DFT results

Sn2Si5C [P-42m] | GFN1-xTB (tight binding) | volume: 20.6 Å³ per atom
Cd5S2SeTe2 [R3m] | Stillinger-Weber (force field) | lowest optical phonon at the zone centre (negative if imaginary): 36.31 cm⁻¹
InGaAsSb(11-20) slab [R3m], 6.6 Å thin film | PET-OMAD-S (machine-learned potential) | surface energy: 0.41 J/m²
FeB [Cmcm] | DFT-PBEsol | density of states within about 0.2 eV of the Fermi level: 0.800 states/eV per atom | mean Fermi velocity: 2.509 10⁵ m/s | spin polarisation near the Fermi level: -54.88 % | largest spin moment on one atom: 1.187 μB [observed: FeB (Pnma): ordered moment 1.1 μB (for Fe, 4 K, magnetisation)]
ScTaMnCo [P4mm] | DFT-r2SCAN | volume: 14.6 Å³ per atom
TaMoCN [P3m1], (11-20) surface, 8.8 Å film | r2SCAN+SOC (remark: doubtful: it includes the strain energy of another functional's geometry) | surface energy: 2.65 J/m²
TiNbC2 [R-3m], B(C) center, site fraction 1/14 | DFT-r2SCAN | lattice constant a: 3.129 Å | lattice constant c: 15.28 Å | mean distance from the doped site to its 6 nearest neighbours: 2.238 Å | change in volume per atom: 0.685 %
ZrPtSe3Te [P3m1], neutral V(Se) center (site 2 of 3), 24-atom supercell, elemental reference states | PET-OMAD-S (machine-learned potential) (remark: doubtful: it includes the strain energy of another functional's geometry) | defect formation energy: 1.78 eV
Nb4AsP3 [C2], Hf(Nb) center (site 2 of 3), 25% Hf-doped | r2SCAN+rVV10 | density of states within about 0.4 eV of the Fermi level: 0.417 states/eV per atom
InAgTe2 [P-421m] | PET-OMat-S (machine-learned potential) | volume: 29.9 Å³ per atom [observed: InAgTe2 (I-42d): volume 33.02 Å³/atom (diffraction)]
Al2AsP [P4/mmm] | DFT-PBEsol | density: 3.898 g/cm³ | mean distance to the nearest neighbour: 2.571 Å | mean distance from As to its 6 nearest neighbours: 2.573 Å | mean distance from P to its 6 nearest neighbours: 2.573 Å
In5AlN6 [P3m1], neutral V(N) center (site 1 of 6), 36-atom supercell, elemental reference states | DFT-PBE | defect formation energy: 1.27 eV
As2Sb2SeTe5 [Pm], isolated sheet, layer number N = 1 | PBE+D3(BJ) | mean distance to the nearest neighbour: 2.838 Å | height between the outermost atoms: 7.222 Å | lattice constant a: 4.075 Å | lattice constant b: 7.043 Å
NaNbS2(10-10) slab [P63/mmc], 5.9 Å thin film | DFT-PBE | surface energy: 1.13 J/m²
zinc-blende AlAs [F-43m], (110) surface, 22.3 Å film | PBE+D4 | electron affinity: 4.38 eV [observed: AlAs (F-43m): electron affinity 3.5 eV (300 K)]
cubic spinel ZnIn2O4 | DFT (LDA) | volume: 12.5 Å³ per atom